{"compound": "In3Sc2P5", "space_group": "R-3m, rhombohedral", "method": "MACE-MPA-0 (machine-learned potential)", "G_Hill [GPa]": 33.03, "aggregate Young's modulus Y (VRH) [GPa]": 87.84, "elastic stiffness constant C11 [GPa]": 138.3, "elastic stiffness constant C12 [GPa]": 60.52, "elastic stiffness constant C13 [GPa]": 59.97, "elastic stiffness constant C33 [GPa]": 135.3}
{"compound": "C4H12F4O2Se2Sn2", "space_group": "P-1, triclinic", "system": "under an applied pressure of 4 GPa", "method": "r2SCAN+D3(BJ)-ATM", "computed energy band gap [eV]": 3.78}
{"compound": "AlGa3Sn4Se4", "space_group": "Pm, monoclinic", "method": "DFT-LDA", "DOS near E_F (about ±0.4 eV) [states/eV per atom]": 0.227}
{"compound": "Ti5SnGa2O2", "space_group": "Amm2, orthorhombic", "method": "optB88-vdW", "DOS near E_F (about ±0.2 eV) [states/eV per atom]": 0.570}
{"compound": "Mg2MoN3", "space_group": "C2/c", "method": "r2SCAN meta-GGA", "ρ [g cm⁻³]": 4.395, "avg. NN distance r_NN [Å]": 1.976, "length of lattice vector a [Å]": 9.536, "b-axis length [Å]": 6.142, "cell parameter along the c axis [Å]": 5.440, "β angle of the conventional unit cell [deg]": 117.7}
{"compound": "InGaSe2", "space_group": "Imma", "method": "HSE06 hybrid DFT", "computed energy band gap [eV]": 0.00}
{"compound": "MoNiAg2Al6", "space_group": "Amm2, orthorhombic", "system": "uniaxial ε_[100] = -3%, ε_⊥ = 0", "method": "PET-MAD-S 1.6 (machine-learned potential)", "strain energy per atom [meV/atom]": 10.11, "longitudinal stress in uniaxial tension (+) or compression (−) [GPa]": -7.317}
{"compound": "Nb12MoW3", "space_group": "I4/mmm", "system": "-0.5% biaxial strain in the (001) plane", "method": "r2SCAN meta-GGA", "DOS near E_F (about ±0.4 eV) [states/eV per atom]": 1.071, "strain energy per atom [meV/atom]": 1.058, "avg. in-plane stress (+ = tension) [GPa]": -1.616}
{"compound": "C26H16O2", "space_group": "P21/c, monoclinic", "system": "under an applied pressure of 0.5 GPa", "method": "r2SCAN+D3(BJ)", "atomic volume [Å^3/atom]": 9.2, "experiment": "C26H16O2 (P21/c) at ambient pressure: volume = 10.26 Å³/atom (296 K, diffraction)"}
{"compound": "TlVF8", "space_group": "Amm2, orthorhombic", "system": "uniaxial ε_[001] = +2%, ε_⊥ = 0", "method": "HSE06 hybrid DFT", "average electron effective mass [m_0]": 0.55}
{"compound": "MgSiO3", "space_group": "P21/c, monoclinic", "system": "+2% (100) biaxial strain", "method": "EV93", "hole eff. mass (directional harmonic avg.) [m_0]": 6.264}
{"compound": "Ga3AlP2SbAs", "space_group": "P1, triclinic", "system": "under an applied pressure of 1 GPa", "method": "HSE06 hybrid DFT", "computed energy band gap [eV]": 1.07}
{"compound": "Ca2LuRuO6", "space_group": "P4/mmm, tetragonal", "method": "SevenNet-l3i5 (machine-learned potential)", "formation energy [eV atom⁻¹]": -2.20}
{"compound": "LaSn2BiO6", "space_group": "R-3, rhombohedral", "system": "under uniaxial strain of +1.5% in the [11-20] direction", "method": "LAK", "computed energy band gap [eV]": 1.55}
{"compound": "Sr4PbS5", "space_group": "I4/m, tetragonal", "method": "DFT (PBEsol)", "hole eff. mass (directional harmonic avg.) [m_0]": 0.407}
{"compound": "hcp Fe", "space_group": "P63/mmc", "method": "r2SCAN meta-GGA", "length of lattice vector a [Å]": 2.434, "cell parameter along the c axis [Å]": 3.845, "ρ [g cm⁻³]": 9.405, "avg. NN distance r_NN [Å]": 2.381, "distance from iron to the closest atom in its first coordination shell [Å]": 2.381, "longest Fe–neighbour distance in the first coordination sphere [Å]": 2.434, "experiment": "Fe (Im-3m): density = 7.874 g/cm³ (at STP)"}